Calculated properties

At the HSE06 with spin-orbit coupling where it matters, at 300 K level, MgHgSe2 (I-42d) shows a density-of-states mass of the electrons in HSE06 of 0.15 mₑ.
At the r2SCAN+rVV10 level, CuSe2(010) on top of TiS2(0001) (remark: this method failed a lab check: work of separation) shows a work of separation of 0.326 J/m².
At the r2SCAN+rVV10 with HSE06 band edges level, CaHCl(001) with a PbS(100) overlayer shows a valence offset (film less substrate) of 2.75 eV and a conduction offset (film less substrate) of -1.73 eV.
At the r2SCAN+rVV10 level, Pd2Si(11-21) on top of ScSb(100) shows a work of separation of 1.58 J/m², a shortest distance across of 2.63 Å and a contact potential of 0.786 eV.
According to r2SCAN+rVV10, P63/mmc AgCoO2(0001) on Pnnm FeP2(001) has a work of separation of 2.27 J/m², a shortest distance across of 2.42 Å and an interface dipole of -0.916 eV.
At the r2SCAN+rVV10 level, CuAl2(110) on top of Ti3Al(0001) shows a work of separation of 3.62 J/m², a shortest distance across of 2.60 Å and a contact potential of 0.185 eV.
At the r2SCAN+rVV10 level, Pnma HfSi(110) on P42/m PdS(101) shows a shortest distance across of 2.21 Å and an interface dipole of -1.46 eV.
At the r2SCAN+rVV10 level, Bi2S3(100) on top of Cu2CdSnTe4(101) shows a work of separation of 0.348 J/m², a shortest distance across of 2.48 Å and an interface dipole of -0.721 eV.
According to r2SCAN+rVV10, Fm-3m Ag(100) on R-3m Ba2PCl(10-14) has a shortest distance across of 2.71 Å and an interface dipole of 2.03 eV.
At the r2SCAN+rVV10 level, R-3m RbDyO2(0001) on F-43m InP(110) shows a work of separation of 0.250 J/m², a shortest distance across of 3.59 Å and an interface dipole of -2.37 eV.
According to r2SCAN, cubic indium germanate has a computed band gap of 2.07 eV. In experiments on In2Ge2O7 (C2/m), the band gap is 4.43 eV.
At the r2SCAN+rVV10 level, MgBr2(0001) on top of CuInS2(101) shows a work of separation of 0.172 J/m², a shortest distance across of 3.41 Å and an interface dipole of -0.0882 eV.
According to r2SCAN+rVV10, Sn(110) on top of cubic ZrO2(111) has a shortest distance across of 2.11 Å and an interface dipole of 0.165 eV.
At the r2SCAN level, TiSi/amorphous ZrO2 (remark: a learned potential made the glass; this method failed a lab check: effective work function on HfO₂) shows an effective work function of 3.88 eV.
At the r2SCAN+rVV10 level, rhombohedral Ga2O3(10-11) on top of Bi2TeO6(110) shows a work of separation of 1.67 J/m², a shortest distance across of 1.89 Å and an interface dipole of 0.483 eV.
According to r2SCAN+rVV10, Cu(111)/Cu2O(111) (cuprite structure) (remark: this method failed a lab check: a work of adhesion's change between two substrates) has a work of separation of 2.01 J/m², a work of adhesion (at most twice the metal's surface energy) of 2.01 J/m² and a contact angle of 85.2 degrees.
At the r2SCAN+rVV10 level, Sr(111) on HfC(001) (rock salt structure) shows a work of separation of 1.23 J/m², a work of adhesion (at most twice the metal's surface energy) of 0.859 J/m², a contact angle of 0 degrees and a spacing of 2.67 Å.
According to r2SCAN with HSE06 band edges, IrSi deposited on AlGaAs2(110) (remark: this method failed a lab check: a barrier's change between two contacts on one III–V crystal; this method failed a lab check: a barrier's change between two nitrides or other such compounds on Si or Ge) has an electron barrier of 0.921 eV and a hole barrier of 0.819 eV.
According to r2SCAN, trigonal V6C5 has a volume of 9.7 Å³/atom. Experimentally, V6C5 (P3112) has a volume of 9.79 Å³/atom (diffraction).
According to r2SCAN+rVV10, NaH(100) on top of BaSnO3(100) has a work of separation of 1.41 J/m², a shortest distance across of 1.79 Å and an interface dipole of -0.155 eV.
At the r2SCAN level, the amorphous SiO2/HfO2 interface modified by an oxide layer of 50 at.% Li and 50 at.% Ra on a cation basis (remark: a learned potential made the glass) shows a threshold shift of -1.61 V, an added thickness of 2.34 Å and an energy per cation from its crystalline oxide of -1.10 eV.
At the r2SCAN+rVV10 with HSE06 band edges level, Cu2WS4/BiITe bilayer shows an electron barrier from the lower sheet into the upper of 0.782 eV.
At the r2SCAN+rVV10 level, Li3As(0001) on top of Si(111) shows a shortest distance across of 2.44 Å.
According to HSE06 + SOC, In0.25Ga0.75P/AlAs on In0.125Al0.875As(001) has an electron barrier from the first layer into the second of -0.0477 eV, a hole barrier from the first layer into the second of 0.233 eV, a computed first layer's gap of 1.73 eV and a computed second layer's gap of 1.91 eV.